According to r²SCAN, LaNiIn in #12 has a ΔE_f of -0.5 eV per atom. According to r²SCAN+U, scaled to measurement, Sr2ZnF6 in Ccce has an E_em(Mn²⁺) from r²SCAN+U of 2.21 eV. At the r²SCAN+rVV10 level, PdV2Se6 in #12 shows a cell volume per atom of 20 Å³ per atom. According to VASP (PBEsol with hybrid band edges), cadmium-doped InSe containing 20 mol% GaSe, with a dopant concentration of 10^16.7 cm⁻³, grown at 325 °C and anion share 1 (remark: in holes, at the solubility limit) has a log₁₀ of the upper limit on doping in cm⁻³ of 14.85. At the HSE06 level, Ag2S in #19 shows a computed E_gap of 0.1 eV. Measurements on Ag2S (α) find a band gap of 0.9 eV (bulk, approximate). According to r²SCAN, UGa2 in #191 has a cell volume per atom of 21 Å³ per atom. Measurements on it find a volume of 20.52 Å³/atom (diffraction). At the r²SCAN+U+rVV10 level, Ca2FeO3Br in #129 shows a cell volume per atom of 15 Å³ per atom. According to r²SCAN, Ni2Ga in #10 (remark: the magnetic order is undecided) has a maximum local magnetic moment of 0.35 μ_B, a net magnetization of 0.07 T, an absolute spin polarisation at the Fermi level of 20 % and an energetic preference for ferromagnetism over the lowest-lying alternative ordering of 1 meV per magnetic atom. According to HSE06, Ba2BiTaO6 in #148 has a computed smallest direct gap of 3.65 eV. When Ba2BiTaO6 (R-3) is measured, the band gap is 3.2 eV (film, 40 nm, optical absorption). According to r²SCAN, a PrNiH3(111) slab in #63 has a specific surface energy of 0.9 J/m^2. At the DFT code (PBEsol) level, MoSe2: monolayer MoSe2 with 1 Mo, 1 Ti and 1 H added, structure 3d98b1 shows an E_rel (start = 0) of 3.72 eV. At the r²SCAN+rVV10 level, KInZr2O6 in #2 shows a cell volume per atom of 16 Å³ per atom. According to our DFT code (PBEsol), Si: the Si(001) surface with 2 Br and 1 H added, and 2 Si removed, structure c214f3 has an E_rel (start = 0) of -2.85 eV. According to r²SCAN, Tl2MgCl4 in #139 has a cell volume per atom of 28 Å³ per atom. According to r²SCAN, B2 PdAl in Pm-3m has a ΔE_f of -0.9 eV per atom. In the lab, PdAl (phase not stated) shows a formation enthalpy of -180 kJ/mol, or -0.95 eV/atom. At the HSE06+D3 level, Cs2O in P-3m1 shows a net magnetic moment μ of 0.0 μB/atom. At the r²SCAN level, BeAl4B2O10 in P-1 shows a net magnetic moment μ of 0.0 μB/atom. According to r²SCAN+rVV10, a SrPd2Si2(112) slab in #139 has a specific surface energy of 1.2 J/m^2. According to HSE06, CaIn2S4 in #164 has a computed E_gap of 1.6 eV. Experimentally, CaIn2S4 (Fd-3m) has an optical gap of 2.03 eV (powder, direct, hydrothermal microspheres, UV-Vis DRS Tauc plot). At the r²SCAN+rVV10 level, β-ZnB4O7 shows a cell volume per atom of 7 Å³ per atom. According to r²SCAN, the (0001) surface of ThAl2Si2 in P-3m1 has a r2SCAN H2O(g) dissociative chemisorption barrier of 0.00 eV, a r2SCAN E_act for H2O_ads dissociation of 0.53 eV, a r2SCAN transition-state energy for H2O dissociation of -0.10 eV, a r²SCAN adsorption energy E_ads of molecularly adsorbed H2O of -0.63 eV and an E_ads(dissociated H2O, adjacent fragments, r2SCAN) of -0.79 eV. At the VASP (PBE, half hole) level, the Si–S–Si(O)(O) dimer capped with HO (left) and SH (right) at +0.5% applied strain shows a ΔE_B(O 1s) of -0.35 eV and a Si 2p binding energy shift of the right atom of 3.17 eV. At the r²SCAN+rVV10 level, a PbSiO4(310) slab in #141 shows a specific surface energy of 1.1 J/m^2. According to r²SCAN, TlZr2BI2 in #164 has a cell volume per atom of 26 Å³ per atom. According to B3LYP-D3(BJ), GeMe2(NMe2)2, 120 °C has a transition state energy E_TS on the oxide surface of -0.19 eV and a surface reaction energy on oxide of -0.64 eV. According to DD-r²SCANH with spin-orbit coupling, Sr2AlNbO6 in #225 has a computed E_gap of 5.5 eV. According to golden rule with model ε(q) on k·p from HSE with spin-orbit coupling, exact exchange interpolated by composition, InAs at −1.5% strain has a log10 of the direct hole Auger coefficient C_p of -27.70 cm⁶/s. According to r²SCAN, Na2SeO4 in Fddd has a ΔE_f of -1.5 eV per atom. In experiments on it, the formation enthalpy is -258 kcal/mol (298 K). According to r²SCAN, ThRe2SiC in Cmcm has a mass per unit volume of 13.21 g/cm³, a formation energy with respect to competing phases of -29 meV/atom, an E_coh per atom of 7.12 eV per atom and a DOS at E_F of 0.51 per eV per atom. At the r²SCAN level, Fe2BeSi in #225 (spin-unpolarized) shows a computed E_gap of 0.0 eV. At the PBE level, CsRh2As2 in #139 shows a mass per unit volume of 6.62 g/cm³, an E_coh per atom of 4.24 eV per atom and a DOS at E_F of 0.32 per eV per atom. At the r²SCAN+rVV10 level, a half-Heusler YNiSb(110) slab (spin-unpolarized) shows a specific surface energy of 1.6 J/m^2.